Calculations on L12 Fe3Pd (Pm-3m) (spins ferromagnetic) with r²SCAN yield a calculated electronic band gap of 0.00 eV.
With GGA-PBE, we obtain for rhombohedral Cs₂SiCl₃I₃ (R3m, rhombohedral) a calculated electronic band gap of 1.10 eV.
Calculations on trigonal magnesium zinc oxide (MgZn₃O₄) (P3m1, trigonal) (-1% (0001) biaxial strain) with GGA-PBE yield a calculated electronic band gap of 1.13 eV. As measured, MgZn3O4 (alloy, P63mc) has a band gap of 3.83 eV (film, optical absorption).
With HSE, we obtain for hexagonal indium scandium oxide (InScO₃) (P6₃/mmc, hexagonal) a calculated electronic band gap of 3.95 eV.
Calculations on Li2RhScO4 (P-3m1) (at 7.5 GPa) with HSE yield a calculated electronic band gap of 3.01 eV.
With LDA, we obtain for hexagonal intermetallic BeGa (P6̄m2, hexagonal) (at 8 GPa) a calculated electronic band gap of 0.00 eV.
With HSE06@PBE, we obtain for trigonal Ge₂SbAsTe₅ (P3m1, trigonal) (remark: doubtful: the step to a band edge, which was taken from another method's bands, may not hold here) a calculated electronic band gap of 0.33 eV.
Calculations on tetragonal intermetallic WCoCuAl (P4mm, tetragonal) (uniaxial strain ε = -1% along [100]) with r²SCAN yield a calculated electronic band gap of 0.00 eV.
With rev-vdW-DF2, we obtain for orthorhombic tin zirconium hafnium oxide (Sn₂ZrHfO₆) (Pmm2, orthorhombic) a calculated electronic band gap of 1.35 eV.
With GW (G0W0 from PBE), we obtain for cooperite (PtS) (+1% (100) biaxial strain) a calculated electronic band gap of 0.97 eV. In the lab, unstrained PtS (P42/mmc) shows an optical gap of 0.8 eV (300 K, direct).
Calculations on trigonal hafnium titanium oxide (HfTi₂O₆) (P3̄m1, trigonal) (in the HfZr₂O₆ lattice) with GGA-PBEsol yield a calculated electronic band gap of 1.35 eV.
Calculations on anatase HfO2 (I41/amd) (at 9 GPa) with HSE06@PBE yield a calculated electronic band gap of 6.30 eV. When HfO2 (monoclinic, P21/c) at ambient pressure is measured, the band gap is 5.7 eV.
Calculations on rhombohedral indium gallium antimonide (In₃Ga₂Sb₅) (R3m, rhombohedral) (+0.75% (0001) biaxial strain) with GGA-PBEsol yield a calculated electronic band gap of 0.00 eV.
Calculations on orthorhombic cesium zinc bromide (Cs₂ZnBr₄) (Pnma, orthorhombic) (uniaxial strain ε = +0.5% along [010]) with HSE06@PBE yield a calculated electronic band gap of 5.08 eV.
With GGA-PBEsol, we obtain for monoclinic YAlSi₂O₇ (C2, monoclinic) (in the YScSi₂O₇ lattice) a calculated electronic band gap of 4.02 eV.
With PW91, we obtain for tetragonal niobium oxide (NbO₂) (P4₂/mnm, tetragonal) (in the VO₂ lattice) a calculated electronic band gap of 0.00 eV. Experimentally, unstrained NbO2 (I41/a) has a band gap of 0.88 eV.